Ga6P3Sb2As (space group Cm) was studied in r²SCAN, where its average volume per atom equals 23.3 Å³ per atom.
monoclinic AgS4Sn2Y (space group P2/m) was studied in LDA, where its average volume per atom equals 21.6 Å³ per atom.
Within MACE-MPA-0 (machine-learned potential), hexagonal GaLaNi (space group P-6m2) is found to have an average volume per atom of 21.3 Å³ per atom. When GaLaNi (P21/c) is measured, the volume is 20.64 Å³/atom (diffraction).
ZrPt2Ga (space group P63/mmc) was studied in PBEsol, where its average volume per atom equals 16.9 Å³ per atom.
Within r²SCAN, beta-MoB (space group Cmcm) (-0.5% biaxial strain in the (010) plane) is found to have an average volume per atom of 10.2 Å³ per atom. Measurements on unstrained MoB (I41/amd) find a volume of 10.23 Å³/atom (diffraction).
Within PBEsol, orthorhombic hafnium oxide (space group Pca21) is found to have an average volume per atom of 11.0 Å³ per atom. In experiments on HfO2 (P21/c), the volume is 11.53 Å³/atom (diffraction).
Within HISS, rhombohedral AuCu2Ir (space group R3m) is found to have an average volume per atom of 13.9 Å³ per atom.
rhombohedral Be2Mg2Se3Te (space group R3m) was studied in PBEsol, where its average volume per atom equals 22.7 Å³ per atom.
Cs2SCl6 (space group Fm-3m) was studied in PBEsol, where its average volume per atom equals 29.1 Å³ per atom.
tetragonal CaPb2SnTe4 (space group P4/mmm) (-1.2% (001) biaxial strain) was studied in PBEsol, where its average volume per atom equals 31.8 Å³ per atom.
Within PBEsol, monoclinic Bi2In2Sn (space group C2/m) is found to have an average volume per atom of 28.3 Å³ per atom.
trigonal N6VZr5 (space group P-3m1) was studied in r²SCAN (remark: not the ground state; doubtful), where its average volume per atom equals 11.5 Å³ per atom.
Within PET-OMAD-S (machine-learned potential), monoclinic AlGaN4Sc2 (space group C2/m) (+2.4% (001) biaxial strain) is found to have an average volume per atom of 10.3 Å³ per atom.
LaAuZnGa2 (space group I-4m2) was studied in MACE-MPA-0 (machine-learned potential), where its average volume per atom equals 20.7 Å³ per atom.
Within PBEsol, B7N5As2 (space group I-4m2) is found to have an average volume per atom of 7.8 Å³ per atom.
Within HISS, MgTi2W (space group P4/mmm) is found to have an average volume per atom of 17.7 Å³ per atom.
triclinic BiBr5IInK2 (space group P1) was studied in PET-OMat-S (machine-learned potential), where its average volume per atom equals 41.9 Å³ per atom.
Within PBEsol, orthorhombic Ag3Cu3La4Pt2 (space group Fmm2) is found to have an average volume per atom of 21.8 Å³ per atom.
orthorhombic Cu2HgSe2SiTe2 (space group Fmm2) was studied in PET-OMAD-S (machine-learned potential), where its average volume per atom equals 24.7 Å³ per atom.
Within SevenNet-l3i5 (machine-learned potential), cubic Mg2Sc (space group Fd-3m) is found to have an average volume per atom of 23.4 Å³ per atom.
Within HISS, TaNbC2 (space group P-6m2) is found to have an average volume per atom of 12.8 Å³ per atom.
Within HSEsol, Ti3NbNi2 (space group P4/mmm) is found to have an average volume per atom of 14.3 Å³ per atom.
ZnAlSiN3 (space group P21) was studied in PBEsol, where its average volume per atom equals 10.4 Å³ per atom.
Within PBEsol, chalcopyrite silver aluminum sulfide is found to have an average volume per atom of 20.7 Å³ per atom. Experimentally, AgAlS2 (I-42d) has a volume of 20.80 Å³/atom (diffraction).